r2SCAN+rVV10 predicts that CuAl3P2Se2 [P-4m2] has a net moment of 0.00 μB/atom.

the RPA on formation and cohesion (on r2SCAN's orbitals) gives SrAlSiN3 [Cc] a formation energy by the RPA of -1.41 eV per atom and a cohesive energy by the RPA of 5.33 eV per atom.

DFT (r2SCAN) predicts that ZrTiAs [I4/mmm] has a shear modulus of 77 GPa and a Young's modulus of 197 GPa.

r2SCAN+rVV10 gives zinc dicyanoaurate [C2/c] an energy of formation of 0.25 eV/atom.

r2SCAN+rVV10 gives RbTe4 [P21/c] an energy of formation of -0.43 eV/atom.

DD-RSH-CAM predicts that Al2Si2O7 [C2/c] has a calculated excess of the least direct gap over the band gap by DD-RSH-CAM of 0.00 eV.

AFQMC on cohesion (with the RPA's size correction) predicts that RbSrBr3 [Cmcm] has a cohesive energy by AFQMC of 3.631 eV per atom and a share of the cohesive energy that comes from correlation of 23 %.

DFT (r2SCAN) predicts that Tm4Mn4Sn7 [I4/mmm] has a volume of 22.1 Å³/atom. Experiment gives it a volume of 21.54 Å³/atom (diffraction).

DFT (r2SCAN) gives double perovskite Ba2CaTeO6 an energy of formation of -2.63 eV/atom.

DFT (r2SCAN) gives Na3PtO4 [P2/c] an energy of formation of -1.31 eV/atom.

r2SCAN+rVV10 gives TaNi2Te3 [P21/m] an energy of formation of -0.38 eV/atom.

PBEsol+DMFT at 600 K with a fixed double counting, paramagnetic gives Ca2Ru2O7 [Fd-3m] (double counting: fixed, bands: pbesol, kelvin: 600) a paramagnet's gap by DMFT of 0.0 eV, a paramagnet's largest lasting local moment along one axis by DMFT of 1.18 μB and a largest instantaneous local moment along one axis by DMFT of 1.99 μB.

G0W0@r2SCAN gives K2HgSiTe4 [I-42m] a least direct gap by G0W0 from r2SCAN of 1.88 eV and an excess of the least direct gap over the band gap by G0W0 from r2SCAN of 0.06 eV.

r2SCANh predicts that ZrSn2Se4 [Pbam] has an energy of formation of -0.94 eV/atom.

AFQMC on cohesion (against r2SCAN) gives Li2HgGeSe4 [I-42m] a correction by AFQMC to the cohesive energy of 0.09 eV per atom.

DFT (r2SCAN) gives the (101) surface of Ti3CO [C2/c] a work function of 3.38 eV.

DFT (r2SCAN) predicts that a Cu6Ga5(100) slab [Cm] has a surface energy of 0.75 J/m2.

DFT (r2SCAN) predicts that Ti3AlC4 [Pm-3m] has a volume of 10.0 Å³/atom.

DFT (r2SCAN) gives a BaCd4Ge3(101) slab [P4/mmm] a work function of 2.97 eV.

DFT (r2SCAN) gives Ag2NiF4 [Pbam] a density of 6.48 g/cm³, an energy above competing phases of 1 meV/atom and a cohesive energy of 3.63 eV/atom.

PBEsol+DMFT at 600 K with a fixed double counting predicts that ZrTiCr4 [P-3m1] has a magnetic ions' share of the states at the poorer edge of the gap by DMFT, taken as 0 if there is no gap or a wide band sets it of 0.00 %.

derived from r2SCAN and from AFQMC on cohesion (with the RPA's size correction) gives SrCu2S2 [P-3m1] a cohesive energy by AFQMC per volume of 0.2185 eV/Å³.

DFT (r2SCAN) gives YOs2 [Fd-3m] an energy of formation of -0.29 eV/atom. When YOs2 (P63/mmc) is measured, the formation enthalpy is -74.4 kJ/mol (powder, direct synthesis calorimetry at 1473 K).

r2SCAN+rVV10 predicts that CaZnSbH [P4/nmm] has a volume of 19.0 Å³/atom.